Simulation summary

* wurtzite GaAs (P6₃mc, No. 186), -1% (101̄0) biaxial strain: GGA-PBE (remark: without LO-TO splitting) highest phonon wavenumber at q = 0 (without LO–TO splitting) 263 1/cm [observed: GaAs (P63mc): highest zone-centre phonon 267 cm⁻¹ (nanostructure, Raman scattering at room temperature)]
* Pb₂Si (Imm2, No. 44), uniaxially strained by +0.75% along [100]: LAK mean density of states in a window of roughly ±0.2 eV centred on E_F 0.193 states/eV per atom, energy difference ΔE with respect to the unstrained lattice 0.147 meV per atom, uniaxial stress (+ tensile, − compressive) 0.254 GPa